Simulation summary

Within DFT (PBE), Hf2TaTiO8 (P-4m2) (remark: doubtful) is found to have a density of states within about 0.4 eV of the Fermi energy of 0.306 states/eV per atom and a spin polarization near the Fermi level of 53.12 %. Within HSE06 hybrid DFT, Al5P3N2 (R3m) is found to have a calculated bandgap of 0.66 eV. Within DFT-LDA, skippenite (Bi2Se2Te) (R-3m) (uniaxial strain ε = +0.8% along [11-20]) is found to have a calculated minimum direct energy gap of 0.415 eV. In experiments on unstrained Bi2Se2Te (alloy, R-3m), the band gap is 0.25 eV (ARPES at 10-80 K). Within HSE06@PBE, Cd3SSe2 (R3) (+3% biaxial strain parallel to (0001)) is found to have a calculated bandgap of 1.42 eV. Cd3ZnSSe3 (Cm) (+1% biaxial strain in the (001) plane) was studied in HSE06@PBE, where its calculated bandgap equals 1.54 eV. Within SevenNet-l3i5 (machine-learned potential), YNbO2Se2 (P-4m2) (remark: doubtful: it relaxed to a cell whose proportions differ from the given one's by over 8%) is found to have a V/N of 19.5 Å^3/atom. Ba2BiTaO6 (Pmm2) (under biaxial strain of +4.5% in the (100) plane, other dimensions fixed) was studied in HSE06@PBE, where its calculated minimum direct energy gap equals 3.142 eV. In experiments on Ba2BiTaO6 (R-3), the band gap is 3.2 eV (film, 40 nm, optical absorption). Within PET-OMat-S (machine-learned potential), KSc3VP4 (P-43m) (-1.2% biaxial strain parallel to (001)) is found to have a strain energy of 1.436 meV per atom and an average in-plane stress (tensile positive) of -0.721 GPa. Sn2BiTaO6 (Pmm2) was studied in rev-vdW-DF2, where its formation enthalpy equals -1.83 eV/atom. Within DFT-LDA, zirconium ditelluride (Pa-3) is found to have a V/N of 28.5 Å^3/atom. Within PBE+D3, 4H-silicon carbide (uniaxial strain ε = +1.6% along [1-100]) is found to have a strain energy of 3.936 meV per atom and a σ_uniaxial (tensile > 0) of 7.532 GPa. Within PBEsol+SOC, a sheet of Re2SSe3 (remark: doubtful: the cells may differ in a second way, such as a distortion that only some of them made, so their differences needn't come from the stated change) is found to have a density of states within about 0.2 eV of the Fermi energy of 0.269 states/eV per atom. HfPdAl (F-43m) (on the lattice of HfAuAl) was studied in optB88-vdW (remark: without LO-TO splitting), where its highest optical phonon frequency at Γ equals 217 cm-1. ScB5N6 (P3m1) was studied in DFT (PBE), where its calculated bandgap equals 0.00 eV. Within DFT (PBE), SnGe (P63/mmc) is found to have a V/N of 25.1 Å^3/atom. KH3F4 (R-3c) (+3% uniaxial strain along [1-100]) was studied in PET-MAD-S 1.6 (machine-learned potential) (remark: doubtful: it relaxed to a cell whose proportions differ from the given one's by over 8%), where its V/N equals 11.6 Å^3/atom. As measured, unstrained KH3F4 (R-3c) has a volume of 11.86 Å³/atom (diffraction). rock-salt SnTe (Fm-3m) was studied in rev-vdW-DF2, where its Hill-averaged Poisson ratio equals 0.224, its longitudinal sound speed in the polycrystalline material equals 3.531 km/s, its isotropic aggregate V_S equals 2.106 km/s and its θ_D from the mean sound velocity equals 214.7 K. As measured, it has a Poisson's ratio of 0.267 (isotropic average of measured elastic constants), a longitudinal speed of sound of 3.23 km/s (298 K), a transverse speed of sound of 1750 m/s (ultrasonic pulse echo) and a Debye temperature of 139 K (high-temperature constant value). Within r2SCAN meta-GGA, CaMgGeSe3 (P-6) is found to have a V/N of 25.4 Å^3/atom. Within r2SCAN+rVV10, 6H-lead iodide (P3m1) is found to have an elastic constant C33 of 19.12 GPa, an elastic constant C44 of 6.32 GPa and a Hill-averaged Poisson ratio of 0.292. As measured, PbI2 (CdI2 type, P-3m1) has a Poisson's ratio of 0.313 (298 K, Hill average of single-crystal elastic constants, Brillouin scattering). Within DFT (PBE), InGaAl2S6 (R3) is found to have a calculated minimum direct energy gap of 1.835 eV. Within WC, In3GaAs2Sb2 (Cm) (+2.4% biaxial strain in the (010) plane) is found to have a V/N of 30.7 Å^3/atom. B2 NiGa (Pm-3m) was studied in SevenNet-0 (machine-learned potential) (remark: without LO-TO splitting), where its highest optical phonon frequency at Γ equals 188 cm-1. Within DFT (PBEsol), WMoGe2Si2 (Cm) (+1% biaxial strain parallel to (001)) is found to have a d_max from W to its first coordination shell of 2.749 Å and an ε_⊥ (normal to the (001) plane) of -0.347 %. LiBiI4 (Imma) (-1% biaxial strain parallel to (001)) was studied in DFT (PBE), where its calculated minimum direct energy gap equals 1.776 eV.